crystal & space group & observed & method & volume [Å³ per atom] \\
\hline
NiCe$_2$N$_2$ & I4/mmm & - & DFT-r2SCAN & 15.4 \\
AlZr$_3$Hf$_3$Sb$_2$ & P-62m & - & DFT-r2SCAN & 21.8 \\
In$_5$RhMg$_8$ & I-4 & - & DFT-r2SCAN & 22.8 \\
HfPdAgZn & F-43m & - & DFT-r2SCAN & 16.6 \\
MnSrCl$_4$ & I4$_1$/amd & - & r²SCAN+U+rVV10 & 29.7 \\
La4N2Te3 & Pnma & - & r²SCAN+rVV10 & 28.6 \\
Bi$_3$Sb$_2$Te$_2$ & C2/m & - & r²SCAN+rVV10 & 34.8 \\
K3CeCl6 & R-3 & - & r²SCAN+U & 34.8 \\
Al$_2$Pt$_3$Ni & Cmmm & - & DFT-r2SCAN & 13.7 \\
Y2Mn2Zn15 & R-3m & - & DFT-r2SCAN & 15.6 \\
Tc$_2$Lu & P6$_3$/mmc & - & DFT-r2SCAN & 17.6 \\
Ba2LaFe2O7 & I4/mmm & - & r²SCAN+U & 13.7 \\
In$_5$Fe$_2$Ti$_4$ & P2/m & - & DFT-r2SCAN & 18.3 \\
Co$_3$MgB$_2$ & P6/mmm & - & DFT-r2SCAN & 9.9 \\
Ti$_2$AlRbO$_6$ & C2/c & - & DFT-r2SCAN & 15.4 \\
EuGe$_2$O$_5$ & C2/c & - & DFT-r2SCAN & 12.1 \\
HgCoBr4 & P-42c & - & r²SCAN+U+rVV10 & 31.0 \\
SnK$_4$SiSe$_6$ & P1 & - & r²SCAN+rVV10 & 31.4 \\
SnGaAg$_2$S$_4$ & I-4 & - & DFT-r2SCAN & 24.0 \\
Au$_2$AgRhBa$_6$ & R3 & - & DFT-r2SCAN & 42.6 \\
Ni$_{12}$SrSi$_6$ & R-3m & - & DFT-r2SCAN & 12.8 \\
FeBa$_2$Se$_3$ & Pnma & - & r²SCAN+rVV10 & 29.4 \\
PtIrNi & P4/nmm & - & DFT-r2SCAN & 13.4 \\
GaHo$_4$SbS$_9$ & Aea2 & volume = 21.48 Å³/atom (293 K, diffraction) & DFT-r2SCAN & 21.7 \\